DFT results

fluorite CdF2 (Fm-3m) | HSE06@PBE | computed band gap 5.1 eV [lab value: band gap 8.0 eV (approximate)]
HfZrCN (R3m, No. 160), Pb-for-Hf substitution, substitution level 1/7 | GGA-PBEsol | substitutional energy 7.6 eV
Pb5Sn3Se8 (P2/m, No. 10), neutral Se antisite on the Pb site (site 3 of 3), vs. pure elements, 32 atoms/cell | PET-OMat-S (machine-learned potential) | ΔE_f 2.2 eV
Mg2CdSe2S (Cmc21) | MACE-MPA-0 (machine-learned potential) | bulk modulus 47 GPa
Sc2O3 (C2/m), N substituting for O (4-fold site), 1 in 18 | r2SCAN meta-GGA | total magnetic moment per cell 1 μ_B | maximum local spin moment 0.628 μ_B
HfSnS4 (Imma, No. 74), (110) facet, 5.1 Å thin film | GGA-PBE (remark: doubtful: it includes the strain energy of another functional's geometry) | surface energy σ 0.3 J/m2
cadmium(II) chloride (CdCl2) (R-3m, No. 166), two-dimensional crystal, 2-layer | HSE06 hybrid DFT | E_vac − E_VBM 8.9 eV
Cd2STe (P3m1), Sb substituting for S, under +3% of biaxial strain in the (0001) plane (on the ordered crystal's own axes), 11.1% Sb | r2SCAN meta-GGA | computed largest energy gap near the Fermi level 0.686 eV | computed HOMO-LUMO energy gap ΔE_HL 0.000 eV
C49-titanium disilicide | r2SCAN meta-GGA (remark: doubtful: it includes the strain energy of another functional's geometry) | formation enthalpy -0.5 eV atom⁻¹ [lab value: TiSi2 (orthorhombic, Fddd): formation enthalpy -42.9 kcal/mol]
Si6GeC5 (P31m, No. 157), neutral Si antisite on the C site (site 2 of 2), supercell of 36 atoms | r2SCAN meta-GGA | computed largest energy gap near the Fermi level 1.571 eV | computed HOMO-LUMO energy gap ΔE_HL 1.571 eV
dicopper oxide (Cu2O) (Pn-3m, No. 224), (111) facet, 7.2 Å thin film | DFT-LDA | conduction band minimum below the vacuum level 4.5 eV [lab value: Cu2O (cuprite, Pn-3m): electron affinity 3.2 eV]
In3PAsSb (Imm2), (100) surface, 4.4 Å film | r2SCAN meta-GGA | surface energy σ 0.4 J/m2
MgZn2O3 (P6_3mc, No. 186), neutral Zn-site vacancy (site 1 of 2), supercell of 36 atoms | r2SCAN meta-GGA | total magnetic moment per cell 1.953 μ_B | maximum local spin moment 0.352 μ_B
SiGe (P1), Al substituting for Si (site 5 of 5), 1 in 15 | r2SCAN meta-GGA | lattice parameter a 3.924 Å | b-axis lattice constant 5.558 Å | lattice constant c 10.41 Å | mean dopant–neighbour distance over the 4 closest atoms 2.446 Å | relative change in volume per atom 0.677 %
rock-salt zirconium mononitride, C-for-N substitution, substitution level 1/16 | r2SCAN meta-GGA (remark: doubtful) | substitutional energy 1.3 eV
ordered GaSe0.5S0.5 (P3m1, No. 156), As-for-S substitution (site 4 of 4), substitution level 1/12 | DFT-LDA (remark: doubtful) | total magnetic moment per cell 0.000 μ_B | maximum local spin moment 0.000 μ_B
Ti6CN5 (P-1, No. 2), neutral Ti-site vacancy (next to 6 N), supercell of 24 atoms | r2SCAN meta-GGA | avg. 1NN radial relaxation around the defect (+ outward, − inward) 0.083 Å | max. displacement of host atoms 0.089 Å
AgAu (P6_3/mmc, No. 194) | PET-OMat-S (machine-learned potential) | highest Gamma-point phonon wavenumber of the calculated cell 152.6 1/cm | mixing energy relative to Au and Ag in the P63/mmc structure -49.23 meV atom⁻¹
ordered Ta0.5Nb0.5Te4 (P422, No. 89) | GGA-PBEsol | formation enthalpy -0.3 eV atom⁻¹
TaVN2 (P-6, No. 174) | PET-OMat-S (machine-learned potential) | volume 11 A^3/atom
VSnS4 (P2/m), sheet, 1 layer | PBE+D3(BJ) | mean distance to the closest neighbouring atom 2.415 Å | vertical distance between the top and bottom atoms 2.896 Å | lattice parameter a 3.427 Å | b-axis lattice constant 6.226 Å
cubic double perovskite strontium nickel tungstate | HSE06 hybrid DFT | magnetization M 0.2 μB per atom
dihafnium sulfide (Hf2S) (P6_3/mmc, No. 194), (10-10) facet, 8.7 Å thin film | GGA-PBEsol | mean distance to the closest neighbouring atom 2.550 Å | z_max − z_min of the slab's atomic positions 7.483 Å | shortest interatomic distance 2.502 Å
CoNiSi4 (P4/mmm, No. 123) | GGA-PBE | lattice parameter a 3.807 Å | lattice constant c 5.380 Å
Ga3Te2Se, sheet | PET-MAD-S 1.6 (machine-learned potential) | formation enthalpy -0.5 eV atom⁻¹
Ta3CN2 (Amm2, No. 38), (010) facet, 4.5 Å thin film | GGA-PBEsol | work function φ 4.7 eV
HfMoN2 (P-6m2, No. 187) | r2SCAN meta-GGA | lattice parameter a 2.947 Å | lattice constant c 5.799 Å
Pb3GeSn2 (P3m1, No. 156) | GGA-PBEsol | density of states N(E) averaged over approximately E_F ± 0.4 eV 0.231 states/eV per atom
Y4ScInN6 (Cm) | PET-OMAD-S+D3(BJ) (machine-learned potential) | formation enthalpy -1.7 eV atom⁻¹
CuAl5 (Cmmm), (100) surface, 3.9 Å film | GGA-PBEsol | surface energy σ 1.2 J/m2
Bi2TiWO8 (C2), N substituting for O (site 4 of 4), 6.25% N | vdW-DF | total magnetic moment per cell 1 μ_B | maximum local spin moment 0.751 μ_B
C15 HfNi2, Zr-for-Hf substitution, substitution level 1/8 | GGA-PBEsol | lattice parameter a 6.839 Å | mean dopant–neighbour distance over the 16 closest atoms 2.872 Å | relative change in volume per atom 0.229 %